Within HSE06@PBE, cubic lanthanum aluminum oxide ((001) in-plane biaxial strain of +0.75%) is found to have a calculated min. direct gap of 5.231 eV. Measurements on unstrained LaAlO3 (perovskite, R-3c) find a band gap of 5.6 eV.

HgZnS2 (P3m1, #156) ((11-20) in-plane biaxial strain of +1%) was studied in DFT (r2SCAN), where its calculated min. direct gap equals 0.175 eV.

caesium zirconium chloride (Cs2ZrCl6) (Fm-3m, #225) was studied in revTPSS, where its calculated min. direct gap equals 3.861 eV. When Cs2ZrCl6 (Fm-3m) is measured, the optical gap is 4.77 eV (nanostructure, UV-visible absorption onset).

Janus SnSSe (P3m1) (at 1.5 GPa) was studied in PBE+D3(BJ), where its calculated min. direct gap equals 1.121 eV.

TiVO3 (R3c, #161) ((10-10) in-plane biaxial strain of +1%) was studied in DFT (r2SCAN), where its calculated min. direct gap equals 0.821 eV.

Within GW (G0W0@PBE), In2GaAlS6 (P-6m2, #187) is found to have a calculated min. direct gap of 1.278 eV.

cinnabar-type cadmium(II) telluride (at the lattice parameters of HgTe) was studied in PBE+D3 (remark: doubtful: the gap is so narrow that the bands may be crossed or inverted), where its calculated min. direct gap equals 0.178 eV. Experiment gives unstrained CdTe (F-43m) a band gap of 1.5 eV (bulk).

HfSn3O8 (I-42m) was studied in DFT-PBEsol, where its calculated min. direct gap equals 1.908 eV.

SnTiO3 (Amm2, #38) (at the lattice parameters of GeTiO3) was studied in DFT-PBE, where its calculated min. direct gap equals 2.046 eV.

Within DFT-PBEsol, MgZnAsF (P3m1, #156) (2 GPa) is found to have a calculated min. direct gap of 1.051 eV.

BaCaTi2O6 (P4mm, #99) ((001) in-plane biaxial strain of -1.5%) was studied in HSEsol, where its calculated min. direct gap equals 3.984 eV.

Within PBE+D3(BJ), WMoS2Se2 (P3m1, #156) (+2.4% shear deformation between [11-20] and [0001]) is found to have a calculated min. direct gap of 0.987 eV. Measurements on WMoS2Se2 (alloy, P63/mmc) find an optical gap of 1.74 eV (nanostructure, UV-Vis absorbance).

Within HSE06@PBE, potassium iodide (KI) (Fm-3m, #225) (4.5 GPa) is found to have a calculated min. direct gap of 5.420 eV. Experimentally, KI (rocksalt, Fm-3m) at ambient pressure has a band gap of 6.2 eV.

Within HSE06@PBE, Ga3AlAs4 (I-42m, #121) (+3% [100] uniaxial strain, lateral dimensions fixed) is found to have a calculated min. direct gap of 1.174 eV. When Ga0.75Al0.25As (alloy, F-43m) is measured, the band gap is 1.81 eV (film, 300 K, direct, reflectivity).

α-titanium nitride bromide ((001) in-plane biaxial strain of +1.5%) was studied in PBE+D3(BJ), where its calculated min. direct gap equals 0.522 eV.

Within DFT-PBEsol, Si2SnGeO8 (Cmm2, #35) is found to have a calculated min. direct gap of 2.393 eV.